Within rev-vdW-DF2, trigonal GeBi2Sb2Te7 (#156) (-1% isotropic strain within the (0001) plane) (remark: doubtful: the gap is so narrow that the bands may be inverted) is found to have a hole effective mass m_h* harmonically averaged over directions of 0.063 m₀. M'-YTaO4 (+3% isotropic strain within the (100) plane) was studied in GLLB-SC, where its m_e* equals 2.43 m₀. Ti2WAl5 (Pmm2) was studied in PET-OMAD-S (machine-learned potential), where its atomic volume equals 15.3 Å3/atom. orthorhombic GaAl2As3 (#44) (4.5 GPa) was studied in LDA, where its atomic volume equals 21.2 Å3/atom. Within PBE, orthorhombic CoWP (#62) (3 GPa) is found to have a theoretical band gap of 0.00 eV. Within PW91, rhombohedral GeBi2Se2Te2 (#160) is found to have an atomic volume of 30.2 Å3/atom. Within PBE+U, rhombohedral CoZn2WO6 (#146) is found to have a total magnetic moment per atom of 0.00 μB per atom. Within PBEsol, smithsonite (ZnCO3) (#167) (+1.5% equibiaxial strain in (0001), other strain components zero) is found to have a hole effective mass m_h* harmonically averaged over directions of 1.688 m₀, a strain energy per atom of 4.208 meV/atom and an avg. in-plane stress (+ = tension) of 5.202 GPa. Zn2HgS2Se (Cm) was studied in PBEsol+D3(BJ), where its m_e* equals 0.10 m₀. ZnGeN2 (P3m1) (on the lattice of ZnSiN2) was studied in MACE-MPA-0 (machine-learned potential) (remark: without LO-TO splitting), where its highest phonon wavenumber at q = 0 (without LO–TO splitting) equals 788 cm^-1. Experimentally, unstrained ZnGeN2 (Pna21) has a highest zone-centre phonon of 785.9 cm⁻¹ (single crystal, polarized micro-Raman). Within MACE-MPA-0 (machine-learned potential), monoclinic Ag4PdNiSn2 (#6) (-1% isotropic strain within the (001) plane) is found to have an atomic volume of 17.7 Å3/atom. Within PBEsol+D3, rhombohedral ZnSnCl6 (#148) is found to have a m_e* of 0.47 m₀. Within MACE-MPA-0 (machine-learned potential), Pb2TiSnO6 (Fm-3m) (-2% uniaxial strain along [110]) is found to have a strain energy per atom of 1.581 meV/atom and a uniaxial stress (tension positive) of -2.983 GPa. Within PBE, cubic NiTiF6 (#225) is found to have a total magnetic moment per atom of 0.25 μB per atom. Within optB88-vdW, tetragonal Ti4Rh5Ni (#123) is found to have an average DOS within approximately ±0.2 eV of the Fermi level of 0.943 states/eV per atom. rock-salt PbTe (Fm-3m) (+1.5% uniaxial strain along [001], other dimensions held) was studied in GFN1-xTB (tight binding), where its strain energy per atom equals 6.476 meV/atom and its uniaxial stress (tension positive) equals 4.441 GPa.